Computed values

Formula; Symmetry; System; expt.; Functional; Remark; Result
Ge4STe3; R3m; -; -; MPB, on r²SCAN with the gap of HSE06; -; min. pitch of two adjacent waveguides operating at 1310 nm 433 nm
BaHfN2; P4/nmm; -; -; r²SCAN with the gap of HSE06, with independent particles; -; "k_film(193 nm) 1.42; film RI at 193 nm 2.45"
CuGd3O6; P-1; -; -; DFT-r2SCAN; -; K0 141 GPa
LiO2Ti; Fd-3m; -; -; DFT-r2SCAN; -; net magnetization 0.00 Bohr magnetons per atom
CoPSc2; Amm2; -; -; DFT-r2SCAN; -; K0 107 GPa
Ta4W; I4/m; -; -; r²SCAN+rVV10; -; formation energy from the elements -0.05 eV per atom
V2O3; C2/c; -; -; Boltzmann equation in the hybrid HSE06; -; "κC/(κP + κC) at 300 K (phonon BTE, HSE06) 1.65 %; mean fractional phonon linewidth ⟨Γ/ω⟩ at T = 300 K from HSE06 1.0 %"
PdSeSn; P2_13; -; -; DFT-r2SCAN; -; formation energy from the elements -0.51 eV per atom
AlCu2Mn Heusler alloy; Fm-3m; -; -; r²SCAN, for the best-conducting or the mean polarisation; above a zero of ε1 at 2.41 eV that is too damped to count; energy of the lowest-lying plasmon mode for the most conducting or the mean polarization 15.16 eV
Cu4W5O17; P-1; -; -; DFT-HSE06; -; computed bandgap 2.34 eV
As4Ba3Si2; C2/c; -; volume 30.00 Å³/atom (diffraction); DFT-HSE06; -; V/N 30.6 Å3/atom
wurtzite CdS; P63mc; -; thermal conductivity 14 W/(m K) (greenockite, in the basal plane), thermal conductivity 16 W/(m K) (greenockite, along c); DFT-r2SCAN; -; "κL along a at 300 K (BTE, r2SCAN) 12.73 W/(m K); component of the lattice thermal conductivity tensor along b at 300 K (DFT-r2SCAN, BTE) 12.73 W/(m K); phonon thermal conductivity along the c axis at 300 K from r2SCAN Boltzmann transport calculations 14.08 W/(m K); phonon mean free path at 50% cumulative lattice thermal conductivity at 300 K (BTE, r2SCAN) 129.5 nm; directionally averaged lattice thermal conductivity κl at 300 K for a monoisotopic composition (Peierls–Boltzmann equation, r2SCAN) 13.75 W/(m K); four-phonon contribution to the total scattering rate of heat-carrying phonons at 300 K (r2SCAN) 34.3 %"
GdPt2Si2; P4/nmm; (100) surface; -; r²SCAN+rVV10; -; surface formation energy 1.63 J/m^2
langasite-type Fe3O14SbSi2Sr3; -; -; -; r²SCAN+U; -; "crystallographic density Dx 4.45 g/cm3; formation energy with respect to competing phases -2 meV atom⁻¹"
B3Y2; Cmcm; -; -; DFT-r2SCAN; -; formation energy from the elements -0.52 eV per atom
SrZn5; P6/mmm; -; SrZn5 (Pnma): volume 19.59 Å³/atom (diffraction); DFT-r2SCAN; -; V/N 18.2 Å3/atom
Au2BaSr2(10-1) surface; P2_1/m; -; -; DFT-r2SCAN; -; work function φ 2.59 eV
IrRe; P-6m2; -; -; DFT-r2SCAN; -; formation energy from the elements -0.21 eV per atom
Sc2Fe3Ir; P63/mmc; -; -; Meep, on r²SCAN; -; "wire grid polarizer contrast ratio at 365 nm 32.7 dB; transmission of the wire grid at 365 nm 66 %"
Bi2MnScO6; C2/c; (101) surface; -; DFT-r2SCAN; -; surface formation energy 0.89 J/m^2
AlInSc2; P4/mmm; -; -; G0W0 from r²SCAN; -; "G0W0 electron lifetime at 2 eV 4.2 fs; mean free path for inelastic scattering of 2 eV electrons at the G0W0 level 1.4 nm; mean free path for inelastic scattering of 5 eV electrons at the G0W0 level 0.51 nm; τh at 2 eV (G₀W₀) 4.4 fs; G0W0 hole inelastic mean free path at 2 eV 2.4 nm"
La4P2Br3; P-3m1; -; -; PBEsol with the coupling to phonons; -; electronic heat capacity coefficient γel 16.20 mJ/(mol K²)
Ge2InLa2(310) surface; P4/mbm; -; -; r²SCAN+rVV10; -; surface formation energy 1.04 J/m^2
β-NiO4U; -; -; -; r²SCAN+U; -; formation energy from the elements -2.66 eV per atom
filled skutterudite BaOs4Sb12; -; -; -; DFT-r2SCAN; -; "crystallographic density Dx 9.41 g/cm3; formation energy with respect to competing phases -26 meV atom⁻¹; cohesive energy per atom 4.03 eV per atom; electronic density of states at the Fermi level N(EF) 0.76 per eV per atom"
AgInMg2S4(11-2) surface; Cm; -; -; r²SCAN+rVV10; -; surface formation energy 0.65 J/m^2
Ag2SeSnTe2; Cmc2_1; -; -; HSE06 with independent particles, at long wavelengths; -; "long-wavelength birefringence in the independent-particle approximation with HSE06 bands 0.083; static refractive index (HSE06, independent-particle approximation) 3.05"
B6Nb2V; P6/mmm; -; -; r²SCAN+rVV10; -; V/N 8.7 Å3/atom
La5Si3N9; Cmce; -; -; DFT-HSE06; -; computed bandgap 2.92 eV
Hf2NZr; Immm; -; -; G0W0 from r²SCAN; -; "G0W0 electron lifetime at 2 eV 4.8 fs; mean free path for inelastic scattering of 2 eV electrons at the G0W0 level 1.9 nm; mean free path for inelastic scattering of 5 eV electrons at the G0W0 level 0.5 nm; τh at 2 eV (G₀W₀) 2.8 fs; G0W0 hole inelastic mean free path at 2 eV 0.98 nm"
wurtz-stannite Cu2HgS4Si; -; -; -; a photodiode's simulation (drift-diffusion, with HSE06's gap and carriers and r²SCAN's spectrum); for evenly absorbed light, since the calculation absorbs none; "photodiode 3 dB bandwidth 1.86 GHz; saturation current density J_sat 399.3 A/cm²"
AgCdFSe(110) surface; Pmma; -; -; DFT-r2SCAN; -; surface formation energy 0.06 J/m^2